HfGeS (P4/nmm): theory against experiment

Lattice constant a: calculated: DFT-PBEsol 3.585 Å; DFT (r2SCAN) 3.617 Å | experiment: 3.61 Å (diffraction)
Volume: calculated: PET-OMat-S (machine-learned potential) 17.53 Å³/atom; r2SCAN+SOC 17.35 Å³/atom; PET-OMAD-S (machine-learned potential) 16.91 Å³/atom; revTPSS 17.09 Å³/atom; rev-vdW-DF2 17.54 Å³/atom; DFT-PBEsol 16.92 Å³/atom; hybrid DFT (HSE06) 17.29 Å³/atom; HISS 17.14 Å³/atom; DFT-PBE 17.61 Å³/atom; r2SCAN+rVV10 17.2 Å³/atom; DFT (LDA) 16.52 Å³/atom; DFT (r2SCAN) 17.37 Å³/atom | experiment: 17.25 Å³/atom (diffraction)
Density: calculated: DFT (r2SCAN) 9.02 g/cm³; revTPSS 9.17 g/cm³; DFT-PBEsol 9.27 g/cm³; DFT-PBE 8.9 g/cm³; r2SCAN+rVV10 9.11 g/cm³ | experiment: 9.09 g/cm³ (tetragonal, X-ray density)